DFT results

## AlB2Fe2 MAB phase
GGA-PBEsol results
volume: 8.9 A^3/atom
observed: volume = 9.28 Å³/atom (diffraction)

## Na4BrF3 (space group Pm-3m)
GGA-PBE results
volume: 17.7 A^3/atom

## ordered Ge0.5Si0.5O2 (space group Cmmm), (010)-oriented surface, 15.3 Å thick
PBE+D3(BJ) results
remark: doubtful: it includes the strain energy of another functional's geometry
surface energy per unit area: 1.35 J m-2

## ordered Mg0.5Hg0.5I2 (space group P21/m)
PET-OMAD-S+D3(BJ) (machine-learned potential) results
isotropic shear modulus μ (Hill approximation): 6.94 GPa
aggregate Young's modulus Y (VRH): 18.47 GPa
VRH Poisson's ratio: 0.331

## MgCu2-type BaPd2, neutral V_Ba, periodic cell with 24 atoms
GGA-PBE results
electronic DOS in a window of about ±0.4 eV centered on the Fermi energy: 0.336 states/eV per atom

## C2SiTa (space group P3m1), P_C (next to 3 Si and 1 Ta), doped with 25% phosphorus
RPBE results
remark: doubtful: the average over energy may be far from the value at the Fermi level itself, and can even change the other way
electronic DOS in a window of about ±0.4 eV centered on the Fermi energy: 0.299 states/eV per atom

## rock-salt HfN (space group Fm-3m), neutral B interstitial, 32-atom cell, N-rich
GGA-PBE results
remark: doubtful: it includes the strain energy of another functional's geometry
defect formation enthalpy ΔH_f: 4.36 eV

## ilmenite-type ZnTiO3 (space group R-3), (0001) surface, 4.6 Å film
GGA-PBEsol results
electron affinity: 3.29 eV

## ordered Hf0.5Zr0.5N (space group P-6m2), (11-20)-oriented surface, 9.4 Å thick
GGA-PBE results
remark: doubtful: it includes the strain energy of another functional's geometry
surface energy per unit area: 2.50 J m-2

## antifluorite lithium oxide, (111)-oriented surface, 13.2 Å thick
WC results
remark: doubtful: it includes the strain energy of another functional's geometry
surface energy per unit area: 0.59 J m-2

## ordered AlP0.2As0.8 (space group Imm2), (100)-oriented surface, 4.0 Å thick
LDA results
E_vac − E_VBM: 5.89 eV

## ZnS, (10-10) film, about 13 Å thick, with Te for the outermost S
HSE06@PBE results
calculated smallest direct gap: 1.543 eV

## ordered W0.5Mo0.5N (space group P3m1), (11-20)-oriented surface, 4.4 Å thick
GGA-PBE results
electronic DOS in a window of about ±0.2 eV centered on the Fermi energy: 0.490 states/eV per atom

## wurtzite silicon carbide, Sb_C, 1/24 substitution
r²SCAN results
remark: doubtful
ΔE_sub: 8.53 eV

## cadmoselite (cadmium selenide), (10-10)-oriented surface, 15.2 Å thick
r²SCAN results
electron affinity: 4.51 eV
observed: CdSe (wurtzite, P63mc): electron affinity = 4.95 eV (300 K)

## γ-TiCu (space group P4/nmm)
GGA-PBEsol results
remark: doubtful: it includes the strain energy of another functional's geometry
formation energy per atom: -0.13 eV/atom
observed: formation enthalpy = -22.25 kJ/mol (calorimetry)

## TiTaRu2 (space group P4/mmm), Nb substituting for Ti, 1 in 8
GGA-PBEsol results
electronic DOS in a window of about ±0.4 eV centered on the Fermi energy: 0.931 states/eV per atom

## NRe2 (space group P63/mmc), (10-10)-oriented surface, 7.4 Å thick
revPBE results
remark: doubtful: it includes the strain energy of another functional's geometry
surface energy per unit area: 2.03 J m-2

## CoFe3Ni2 (space group Pmmm), (110)-oriented surface, 8.2 Å thick
GGA-PBE results
surface energy per unit area: 2.15 J m-2

## W2MoS6 (space group Cm), neutral S vacancy (site 5 of 6), 36-atom cell, from the pure elements
r2SCAN+rVV10 results
remark: doubtful: it includes the strain energy of another functional's geometry
defect formation enthalpy ΔH_f: 3.61 eV

## Pt3SeTe5 (space group R3), neutral Pt_Te (site 1 of 3), 36-atom simulation cell, with respect to the elemental phases
GGA-PBE results
defect formation enthalpy ΔH_f: 1.08 eV

## molybdenum sulfide selenide, two-dimensional (2D) nanosheet
HSE06@PBE results
calculated energy gap: 2.04 eV

## Pb2Si4C5Ge (space group Cm)
PET-OMAD-S (machine-learned potential) results
bulk elastic modulus: 61 GPa

## indium(I) iodide (space group Cmcm), (001)-oriented surface, 9.4 Å thick
GGA-PBE results
electron affinity: 3.41 eV

## CaSiGe (space group R3m)
PET-OMat-S (machine-learned potential) results
isotropic shear modulus μ (Hill approximation): 41.15 GPa
aggregate Young's modulus Y (VRH): 98.11 GPa
second-order elastic constant C11: 111.3 GPa
second-order elastic constant C12: 28.17 GPa
second-order elastic constant C13: 22.29 GPa
second-order elastic constant C33: 109.8 GPa

## GeSiTi (space group C2/c)
r²SCAN results
electronic DOS in a window of about ±0.2 eV centered on the Fermi energy: 0.329 states/eV per atom

## antimony selenide (space group Pnma), two-dimensional (2D) nanosheet, 4L
SevenNet-0+D3(BJ) (machine-learned potential) results
cleaving energy: 0.50 J m-2

## Ge3PdPt5 (space group Amm2), (010)-oriented surface, 5.8 Å thick
GGA-PBE results
electron work function: 5.10 eV

## TaW2MoS8 (space group P1)
GGA-PBE results
remark: doubtful
electronic DOS in a window of about ±0.4 eV centered on the Fermi energy: 0.239 states/eV per atom

## Cu, (001) film, about 7 Å thick
r2SCAN+D3(BJ) results
electronic DOS in a window of about ±0.2 eV centered on the Fermi energy: 0.348 states/eV per atom

## Fe3Ni2Pt (space group Cmmm)
GGA-PBE results
formation energy per atom: -0.13 eV/atom

## As2CaCd2 (space group P-3m1), (11-20)-oriented surface, 6.7 Å thick
HSE06@PBE results
calculated smallest direct gap: 0.699 eV